DFT results

Task: estimate the HISS result for BaSrAgBi intermetallic (F-43m) ((111) in-plane biaxial strain of +4.5%, no out-of-plane cell relaxation).
Answer: theoretical smallest valence-to-conduction band gap at the same k-point 0.439 eV, elastic strain energy 27.81 meV per atom and mean in-plane stress σ∥ (positive = tensile) 2.501 GPa

Task: estimate the CAM-B3LYP result for the rubidium silver selenide RbAgSe (P4/nmm) (in the unit cell of RbNaSe).
Answer: theoretical smallest valence-to-conduction band gap at the same k-point 3.859 eV

Task: estimate the r²SCAN result for rhombohedral Al4C3 (R-3m) (+2.4% uniaxial strain along [11-20]).
Answer: theoretical smallest valence-to-conduction band gap at the same k-point 2.331 eV

Task: estimate the mTASK result for Al3As2Sb (P3m1) (-1% (0001) biaxial strain).
Answer: theoretical smallest valence-to-conduction band gap at the same k-point 2.381 eV

Q: What does r2SCAN+D3(BJ) give for Ba3Zn3AsP2H3 (R3)?
A: The theoretical smallest valence-to-conduction band gap at the same k-point is 1.896 eV.

Task: estimate the HSE result for the barium scandium gold oxide Ba2ScAuO4 (P4/mmm) (in the unit cell of Ba2ScAgO4).
Answer: theoretical smallest valence-to-conduction band gap at the same k-point 3.195 eV

Task: estimate the HSE result for LiGeP (R3m).
Answer: theoretical smallest valence-to-conduction band gap at the same k-point 1.970 eV

Task: estimate the B1WC result for ordered MgPbSe1.5Te0.5 (Cm).
Answer: theoretical smallest valence-to-conduction band gap at the same k-point 2.104 eV

Task: estimate the r²SCAN result for Ti3GeO8 (P-4m2) (on the lattice of Sn3GeO8).
Answer: theoretical smallest valence-to-conduction band gap at the same k-point 2.450 eV

Task: estimate the mTASK result for RbTlSn2Cl6 (R3).
Answer: theoretical smallest valence-to-conduction band gap at the same k-point 3.631 eV

Q: What does HSE give for BaSiF (R-3m)?
A: The theoretical smallest valence-to-conduction band gap at the same k-point is 0.494 eV.

Task: estimate the ωB97X result for cesium lead bromide (R-3c) (+3% (0001) biaxial strain).
Answer: theoretical smallest valence-to-conduction band gap at the same k-point 6.634 eV, elastic strain energy 7.364 meV per atom and mean in-plane stress σ∥ (positive = tensile) 0.981 GPa

Q: What does r²SCAN give for ordered ZnS0.25Se0.75 (P3m1) (external pressure of 3 GPa)?
A: The theoretical smallest valence-to-conduction band gap at the same k-point is 2.128 eV.

Q: What does RS-DDH give for RbKTe (P4/nmm)?
A: The theoretical smallest valence-to-conduction band gap at the same k-point is 3.278 eV.

Task: estimate the GGA-PBEsol result for ordered Mg0.4Cd0.6S0.8Se0.2 (R3m) (+0.75% (10-10) biaxial strain).
Answer: theoretical smallest valence-to-conduction band gap at the same k-point 1.040 eV

Q: What does mBJ give for barium titanate (R-3)?
A: The theoretical smallest valence-to-conduction band gap at the same k-point is 4.414 eV.
Experiment gives BaTiO3 (tetragonal, P4mm) a smallest direct gap of 3.05 eV (single crystal, 298 K, from k^2 extrapolation, optical absorption edge).

Task: estimate the HSE result for ZrTeH2 (R3m).
Answer: theoretical smallest valence-to-conduction band gap at the same k-point 1.162 eV

Task: estimate the r2SCAN0 result for zinc silicon nitride (P3m1) (external pressure of 6 GPa).
Answer: theoretical smallest valence-to-conduction band gap at the same k-point 3.241 eV

Task: estimate the HSE result for ordered Cs0.75Na0.25Au (Pm-3m).
Answer: theoretical smallest valence-to-conduction band gap at the same k-point 1.378 eV

Q: What does HSE give for SnSi3 (P-4m2)?
A: The theoretical smallest valence-to-conduction band gap at the same k-point is 1.013 eV.

Task: estimate the PBE0 result for AlInSbBi (Pmm2) ((010) in-plane biaxial strain of -2.4%, no out-of-plane cell relaxation) (remark: doubtful: the run may have ended in a false, metastable or unconverged electronic or spin state).
Answer: theoretical smallest valence-to-conduction band gap at the same k-point 0.178 eV

Q: What does HSE12 give for BeCd3TeS3 (R3m) (on the lattice of BeHg3TeS3)?
A: The theoretical smallest valence-to-conduction band gap at the same k-point is 2.300 eV.

Q: What does HSE give for rutile-type zirconia?
A: The theoretical smallest valence-to-conduction band gap at the same k-point is 5.166 eV.
Experimentally, ZrO2 (monoclinic, P21/c) has a smallest direct gap of 5.3 eV (electron energy loss spectroscopy).

Task: estimate the GGA-PBEsol result for ordered Cs0.4Li0.6I (C2/m) (external pressure of 2 GPa).
Answer: theoretical smallest valence-to-conduction band gap at the same k-point 4.005 eV